{"formula": "zinc-blende magnesium sulphide", "xc": "GW (G0W0 from r2SCAN)", "calculated energy band gap [eV]": 5.59}
{"formula": "InSiS₃", "sg": "P3̄1m", "xc": "HSE06+D3", "calculated energy band gap [eV]": 2.15}
{"formula": "CuCo₄InSe₈", "sg": "F4̄3m", "xc": "HSE06", "calculated energy band gap [eV]": 0.88}
{"formula": "TmGaO₃", "sg": "P6₃cm", "xc": "DD-r2SCANH", "remark": "4f levels left out", "calculated energy band gap [eV]": 5.93}
{"formula": "Cu₂ZnSiTe₂Se₂", "sg": "P1", "xc": "HSE06", "calculated energy band gap [eV]": 1.65}
{"formula": "KCuS", "sg": "Pnma", "xc": "DD-r2SCANH with spin-orbit coupling", "calculated energy band gap [eV]": 3.95}
{"formula": "Ag2CdSiSe2S2", "sg": "C2", "xc": "DD-r2SCANH with spin-orbit coupling", "calculated energy band gap [eV]": 2.01}
{"formula": "Nb₃Mo₂", "sg": "P3̄m1", "xc": "r2SCAN+rVV10", "calculated energy band gap [eV]": 0.00}
{"formula": "SrCaCl₄", "sg": "I4₁/a", "xc": "r2SCAN+rVV10", "calculated energy band gap [eV]": 5.57}
{"formula": "SBT", "sg": "I4/mmm", "xc": "G0W0 with spin-orbit coupling", "calculated energy band gap [eV]": 3.27, "measured": "SrBi2Ta2O9 (Cmc21): band gap 3.94 eV (photoconductivity)"}
{"formula": "Si(CN2)2", "sg": "Pn-3m", "xc": "r2SCAN+rVV10", "calculated energy band gap [eV]": 4.80}
{"formula": "LuMoO₄", "sg": "P1̄", "xc": "HSE06", "calculated energy band gap [eV]": 1.96}
{"formula": "Hg₂ZnSe₃", "sg": "Imm2", "xc": "HSE06", "calculated energy band gap [eV]": 0.47}
{"formula": "Bi₄MgS₇", "sg": "Cm", "xc": "HSE06", "calculated energy band gap [eV]": 1.79}
{"formula": "magnesium hafnate", "sg": "R3c", "xc": "r2SCAN+rVV10", "calculated energy band gap [eV]": 5.88}
{"formula": "Li₃Sr₃Ni₄N₄", "sg": "Immm", "xc": "LDA", "calculated energy band gap [eV]": 0.00}
{"formula": "KBa₂As", "sg": "P3̄m1", "xc": "r2SCAN", "calculated energy band gap [eV]": 0.00}
{"formula": "MnRh3", "sg": "Pm-3m", "xc": "r2SCAN", "calculated energy band gap [eV]": 0.00}
{"formula": "CaGd₂Te₄", "sg": "P2/m", "xc": "HSE06", "calculated energy band gap [eV]": 1.29}
{"formula": "ZrMo₂B₂", "sg": "P4/mbm", "xc": "r2SCAN", "calculated energy band gap [eV]": 0.00}
{"formula": "rock-salt yttrium monophosphide", "sg": "Fm3̄m", "xc": "r2SCAN+rVV10", "calculated energy band gap [eV]": 0.00, "measured": "band gap 1.0 eV"}
{"formula": "AgCNO", "sg": "Cmcm", "xc": "HSE06", "calculated energy band gap [eV]": 3.51, "measured": "optical gap 4.0 eV (optical)"}
{"formula": "K₃Y(BO₃)₂", "sg": "Pnnm", "xc": "r2SCAN", "calculated energy band gap [eV]": 3.75}
{"formula": "CuMg₂InSe₄", "sg": "I4̄", "xc": "HSE06", "calculated energy band gap [eV]": 1.89}